Calculated properties

Q: What does RPBE give for rhombohedral sodium tetrafluoroantimonate (R-3m) (remark: doubtful)?
A: The hole mass (harmonic mean over directions) is 2.829 m_e.

Q: What does r²SCAN give for monoclinic AuCu7In4 (P2/m)?
A: The density of states within about 0.4 eV of the Fermi level is 0.222 states/eV per atom.

Q: What does LDA give for orthorhombic PdSi4Ti2Zr (Pmmm)?
A: The density of states within about 0.2 eV of the Fermi level is 0.628 states/eV per atom.

Q: What does GGA-PBEsol give for monoclinic HfNiSi4Ti2 (Pm)?
A: The density of states at the Fermi level is 0.567 states/eV per atom.

Task: estimate the GGA-PBE result for MnPdPtNi (Pmmm) (on the lattice of MnCoPtNi).
Answer: magnetic moment 1.11 μB/atom

Q: What does rSCAN give for tetragonal O6Pb2RuSn (P4/mmm)?
A: The magnetic moment is 0.20 μB/atom.

Task: estimate the RPBE result for rhombohedral Al2AsIn2P3 (R3m) (-2.4% biaxial strain in the (0001) plane).
Answer: hole mass (harmonic mean over directions) 0.248 m_e

Task: estimate the GGA-PBEsol result for orthorhombic Hf3O8W (Pmmm).
Answer: volume 10.4 Å³/atom

Task: estimate the HSE03 result for a sheet of S2Se2SnZr (-1% uniaxial strain along a shortest lattice vector) (remark: doubtful).
Answer: ionization potential 6.27 eV

Q: What does GGA-PBE give for orthorhombic LaNaO6Ru2 (Amm2) (+3% biaxial strain in the (001) plane)?
A: The density of states within about 0.2 eV of the Fermi level is 0.551 states/eV per atom, the spin polarisation near the Fermi level is -0.36 %, the largest spin moment on one atom is 0.467 μB, the energy relative to the unstrained cell is 19.95 meV/atom and the mean in-plane stress, positive in tension is 8.890 GPa.

Task: estimate the r²SCAN result for rock-salt silver(I) bromide (Fm-3m).
Answer: volume 24.2 Å³/atom
As measured, it has a volume of 24.07 Å³/atom (diffraction).

Task: estimate the PET-OMat-S (machine-learned potential) result for cubic tricobalt tetroxide (-3% biaxial strain in the (001) plane).
Answer: volume 9.4 Å³/atom
When unstrained Co3O4 (Fd-3m) is measured, the volume is 9.37 Å³/atom (diffraction).

Q: What does r²SCAN give for cubic AuLiSnZn (F-43m)?
A: The lattice constant a is 6.535 Å, the density is 9.233 g/cm³, the mean distance to the nearest neighbour is 2.830 Å, the shortest distance from Sn to its first shell of neighbours is 2.830 Å and the longest distance from Sn to its first shell of neighbours is 2.830 Å.

Task: estimate the GGA-PBEsol result for tetragonal Cu2GaInSe4 (I-4) (+4.5% uniaxial strain along [001], other dimensions held).
Answer: energy relative to the unstrained cell 11.78 meV/atom and uniaxial stress, positive in tension 3.733 GPa

Q: What does GW (G0W0 from PBE) give for trigonal BeSe2Zn (P3m1) (+4.5% shear strain between [1-100] and [0001])?
A: The computed band gap is 3.47 eV.

Q: What does GGA-PBEsol give for monoclinic O5SnW (Pm) (-1.6% biaxial strain in the (001) plane) (remark: doubtful)?
A: The hole mass (harmonic mean over directions) is 2.114 m_e and the energy relative to the unstrained cell is 6.245 meV/atom.